Formation energy: calculated and measured

### Na4P2O7 (P212121)
| source | value | notes |
|---|---|---|
| lab | -3166 kJ/mol, or -2.524 eV/atom | formation enthalpy, rhombic, 298 K |
| lab | -3182 kJ/mol, or -2.537 eV/atom | formation enthalpy, 298.15 K |
| lab | -760.8 kcal/mol, or -2.538 eV/atom | formation enthalpy, 298 K |
| lab | -3188 kJ/mol, or -2.542 eV/atom | formation enthalpy, 298 K |
| r2SCAN | -2.422 eV/atom | calculated |

### NbMn2 Laves phase
| source | value | notes |
|---|---|---|
| lab | -45.2 kJ/mol, or -0.156 eV per atom | formation enthalpy, at 298 K, by drop calorimetry |
| lab | -45.04 kJ/mol, or -0.1556 eV/atom | formation enthalpy, C14 Laves, MgZn2-type, 298 K, drop isoperibolic calorimetry in Ni bath |
| PBE0 | 0.131 eV/atom | calculated |
| LAK | -0.009 eV/atom | calculated |
| HSE06 | 0.159 eV/atom | calculated |
| PBEsol | -0.146 eV/atom | calculated |
| LDA | -0.187 eV/atom | calculated |
| PBE | -0.146 eV/atom | calculated |
| BEEF-vdW | -0.15 eV/atom | calculated |
| vdW-DF2 | -0.162 eV/atom | calculated |

### cubic AlP
| source | value | notes |
|---|---|---|
| lab | -39.3 kcal/mol, or -0.852 eV/atom | formation enthalpy, 298 K |
| lab | -166.5 kJ/mol, or -0.8628 eV/atom | formation enthalpy, single crystal, 298 K |
| lab | -160 kJ/mol, or -0.85 eV/atom | formation enthalpy |
| lab | -39.8 kcal/mol, or -0.863 eV/atom | formation enthalpy, 298 K |
| PBEsol | -0.576 eV/atom | calculated |
| PBE | -0.637 eV/atom | calculated |
| HSE06 | -0.739 eV/atom | calculated |
| SevenNet-0 (machine-learned potential) | -0.654 eV/atom | calculated |
| PET-OMAD-S (machine-learned potential) | -0.569 eV/atom | calculated |
| r2SCAN | -0.748 eV/atom | calculated |
| AM05 | -0.533 eV/atom | calculated |
| PBE0 | -0.754 eV/atom | calculated |

### Mg3Al2Si3O12 (Ia-3d)
| source | value | notes |
|---|---|---|
| lab | -6285 kJ/mol, or -3.257 eV/atom | formation enthalpy, pyrope, 298.15 K |
| PBEsol | -2.927 eV/atom | calculated |
| r2SCAN | -3.112 eV/atom | calculated |
| HSE06 | -2.965 eV/atom | calculated |
| revPBE | -2.654 eV/atom | calculated |
| r2SCAN+D4 | -3.161 eV/atom | calculated |
| revTPSS | -2.917 eV/atom | calculated |
| PBE0 | -2.975 eV/atom | calculated |
| rVV10 | -3.009 eV/atom | calculated |